DFT results

Formula & Space group & Case & Theory & Theoretical energy band gap [eV] & measured \\
\hline
TlGaSSe & R3m & - & r2SCAN0 & 1.57 & - \\
Ba2Zn2SiGe & P-6m2 & on the lattice of Ba2Zn2SiSn & mBEEF & 0.00 & - \\
chalcopyrite AgInTe$_{2}$ & - & - & LDA (VWN) & 0.00 & band gap = 0.96 eV \\
Ba$_{2}$In$_{2}$O$_{5}$ & I$\bar{4}$2m & - & DD-RSH-CAM & 4.25 & Ba2In2O5 (Ima2): optical gap = 2.94 eV (at an unstated temperature, by diffuse reflectance spectroscopy, on a polycrystal) \\
Ag$_{2}$O & Imma & - & GGA-PBEsol & 0.00 & Ag2O (Pn-3m): band gap = 1.35 eV (approximate) \\
rhombohedral Sb & R$\bar{3}$m & +1.12% [1$\bar{1}$00]/[0001] shear strain & LDA (VWN) & 0.00 & unstrained Sb (amorphous): band gap = 0.1 eV \\
SrLa2Cu & P4mm & on the lattice of SrLa2Ag & r²SCAN & 0.00 & - \\
GaAl3N4 & Amm2 & -1% uniaxial strain along [100] & evGW0@PBEsol & 4.64 & Al0.75Ga0.25N (alloy, wurtzite, P63mc): band gap = 5.25 eV (film, 300 K, deep-UV photoluminescence) \\
Cd4SeTe3 & P-4m2 & - & LAK & 1.23 & - \\
tetragonal SrMoO$_{4}$ & - & - & DD-RSH-CAM & 7.07 & - \\
LaInSi2 & P-3m1 & - & HSE12 & 0.00 & - \\
CsMg4PAs2 & P4/mmm & at 4.5 GPa & vdW-DF3-opt1 & 0.87 & - \\
In$_{3}$GaB$_{2}$P$_{6}$ & P3m1 & lattice fixed to that of In$_{3}$GaB$_{2}$As$_{6}$ & r²SCAN & 0.00 & - \\
MgO & Fm-3m & - & BLYP & 4.63 & band gap = 7.7 eV (approximate) \\
rock-salt SrTe & Fm-3m & - & rSCAN & 2.14 & smallest direct gap = 3.6 eV (optical spectroscopy) \\
Zn$_{5}$S$_{4}$Te & R3m & - & HISS+SOC & 1.22 & - \\